DFT results

Formula & Symmetry & System & experimental value & Method & Remark & Result \\
\hline
Ba2ZrTiO6 & P4/mmm, tetragonal & +2% (100) biaxial strain & - & DFT-LDA & - & calculated smallest direct gap 2.002 eV \\
24R-SiC & R3m & - & SiC (3C, F-43m): smallest direct gap 6.0 eV (298 K) & HSE & - & calculated smallest direct gap 3.858 eV \\
LiCo2S2O2 & Cm & +2.4% biaxial strain in the (001) plane & - & PET-OMat-S (machine-learned potential) & - & energy relative to the unstrained cell 6.616 meV/atom; mean in-plane stress, positive in tension 3.339 GPa \\
HfTi3N4 & C2/m & +4.5% biaxial strain in the (001) plane, other dimensions held & - & revTPSS & - & density of states within about 0.2 eV of the Fermi level 0.492 states/eV per atom \\
Ga2InB3N6 & P3m1, trigonal & - & - & HSE06@PBE & - & calculated band gap 1.48 eV \\
SnSi2O6 & C2, monoclinic & - & - & revPBE+D3 & - & calculated smallest direct gap 3.704 eV \\
LiBiO3 (lithium bismuthate) & R-3, rhombohedral & - & - & revTPSS & - & mean electron mass 0.34 m_e \\
RuFe3Sn4 & R3, rhombohedral & - & - & PET-OMat-S (machine-learned potential) & - & shear modulus (Hill average) 38.76 GPa; Young's modulus (Hill average) 100.3 GPa; elastic constant C11 144.5 GPa; elastic constant C12 80.26 GPa; elastic constant C13 32.59 GPa; elastic constant C33 152.8 GPa \\
Ni3Pd & Fm-3m, cubic & P = 2 GPa & - & GGA-PBE & - & volume 12.1 Å³/atom \\
SnCdSe2 & P4/mmm, tetragonal & +2.4% axial strain along [001] at fixed cross-section & - & MS2 & doubtful & mean Fermi velocity 6.728 10⁵ m/s \\
Mn2PtPd3Ni6 & Pmm2 & - & - & vdW-DF2 & - & density of states within about 0.4 eV of the Fermi level 1.062 states/eV per atom; spin polarisation near the Fermi level -38.17 %; largest spin moment on one atom 3.680 μB \\
ordered Ge0.75Si0.25O2 & P2, monoclinic & +0.5% (001) biaxial strain & - & GGA-PBE & - & mean electron mass 0.24 m_e \\
Pb2BiTaS6 & C2/m, monoclinic & - & - & LAK & doubtful: it includes the strain energy of another functional's geometry & energy of formation -0.74 eV/atom \\
ordered Mg0.6Zn0.4S & I4/mmm, tetragonal & - & - & GGA-PBEsol & - & volume 16.8 Å³/atom \\
AuAg & R-3m & started as CuPt type & - & PET-OMAD-S (machine-learned potential) & - & volume 16.7 Å³/atom \\
SnMoS4 & P3m1, trigonal & - & - & DFT-LDA & - & calculated band gap 0.00 eV \\
Cd3F2Br4 & I4/mmm, tetragonal & P = 1.5 GPa & - & GGA-PBE & doubtful & shortest distance from Cd to its first shell of neighbours 2.137 Å \\
Ti4ZnPbC2 & P-6m2, hexagonal & [11-20] axis strained uniaxially by -3% & - & MACE-MPA-0 (machine-learned potential) & - & energy relative to the unstrained cell 8.897 meV/atom; uniaxial stress, positive in tension -6.507 GPa \\
Ru3NiSi8 & R-3m & - & - & GGA-PBEsol & - & calculated band gap 0.00 eV \\
BaSrFeBiO6 & F-43m, cubic & P = 6 GPa & - & HSE & not the ground state & calculated band gap 0.00 eV \\
AgPO3 (silver(I) metaphosphate) & Fd-3m, cubic & - & - & PET-MAD-S 1.6+D3(BJ) (machine-learned potential) & - & lowest optical phonon at the zone centre (negative if imaginary) -76.65 cm⁻¹ \\
CoCl2 (cobalt dichloride) & I-42d, tetragonal & - & CoCl2 (R-3m): bulk modulus 22.9 GPa & MACE-MPA-0 (machine-learned potential) & not the ground state & bulk modulus 7 GPa \\
MnS2 (manganese disulphide) & Pa-3, cubic & - & - & GGA-PBEsol & - & net moment 0.33 μB/atom \\
PbFCl-type zirconium oxide sulfide & - & [110] axis strained uniaxially by +2% & - & r²SCAN & - & hole mass (harmonic mean over directions) 0.508 m_e; energy relative to the unstrained cell 4.146 meV/atom; uniaxial stress, positive in tension 4.834 GPa \\
TaTi3Si4 & Pm, monoclinic & - & - & PET-MAD-S 1.6 (machine-learned potential) & - & shear modulus (Hill average) 101.7 GPa; Young's modulus (Hill average) 248.9 GPa; Poisson's ratio (Hill average) 0.224; longitudinal speed of sound in a polycrystal 6.824 km/s; transverse speed of sound in a polycrystal 4.072 km/s; elastic Debye temperature 546.7 K \\
Rh5B4 & P63/mmc & +2% uniaxial strain along [11-20] & unstrained Rh5B4 (P63/mmc): volume 10.72 Å³/atom (diffraction) & MACE-MPA-0 (machine-learned potential) & - & volume 10.9 Å³/atom \\
GeSi2N4 & P21/m, monoclinic & +0.8% (001) biaxial strain & - & GFN1-xTB (tight binding) & - & calculated smallest direct gap 3.799 eV \\
HfSiGe2 & P3m1, trigonal & - & - & GGA-PBE & - & density 5.720 g/cm³; mean distance to the nearest neighbour 2.491 Å; lattice constant a 4.070 Å; lattice constant c 7.118 Å; mean distance from the Hf site to its 4 nearest neighbours 2.646 Å \\
Hf3Ni2Si3 & Cmcm & +0.8% biaxial strain in the (010) plane & Hf3Ni2Si3 (Cmcm): a = 3.831, b = 9.862, c = 13.003 Å (diffraction, on the paper's own axes); unstrained Hf3Ni2Si3 (orthorhombic, Cmcm): density 9.97 g/cm³ (X-ray density, X-ray diffraction) & r²SCAN & - & lattice constant a 3.851 Å; lattice constant b 9.718 Å; lattice constant c 12.95 Å; density 10.11 g/cm³; mean distance to the nearest neighbour 2.450 Å; shortest distance from Ni to its first shell of neighbours 2.268 Å \\
TaWCo6 & P4/mmm, tetragonal & +0.8% (001) biaxial strain & - & GGA-PBEsol & - & volume 11.4 Å³/atom \\
CdTaO3 & Pm-3m, cubic & - & - & GGA-PBE & - & lowest optical phonon at the zone centre (negative if imaginary) 56.07 cm⁻¹ \\
Hf3N4 (trihafnium tetranitride) & I-43d, cubic & - & - & PET-OMAD-S (machine-learned potential) & - & energy of formation -1.56 eV/atom \\